InSi₂HS (P3m1, trigonal)
functional: DFT (LDA)
volume per atom: 20 Å³/atom

Cd₂BaO₃ (Immm, orthorhombic)
functional: MACE-MPA-0 (machine-learned potential)
volume per atom: 16 Å³/atom

FeNi (C2/m, monoclinic)
functional: SevenNet-0 (machine-learned potential)
volume per atom: 11 Å³/atom
experiment: FeNi (P4/mmm): volume 11.49 Å³/atom (diffraction)

BiCdSrF (P4/nmm, tetragonal), uniaxially strained by -2% along [110]
functional: r2SCAN+D3(BJ)-ATM
volume per atom: 24 Å³/atom

InAgCa₂ (P4/mmm, tetragonal)
functional: optB88-vdW
volume per atom: 27 Å³/atom

HfRh2Zn (Fm-3m)
functional: PET-OMat-S (machine-learned potential)
volume per atom: 15 Å³/atom

layered hexagonal MoMgN₂, uniaxially strained by +0.8% along [11-20]
functional: DFT-PBEsol
volume per atom: 10 Å³/atom
experiment: unstrained MoMgN2 (P63/mmc): volume 9.68 Å³/atom (298 K, diffraction)

CaMg5P4 (P-3m1)
functional: DFT (r2SCAN)
volume per atom: 20 Å³/atom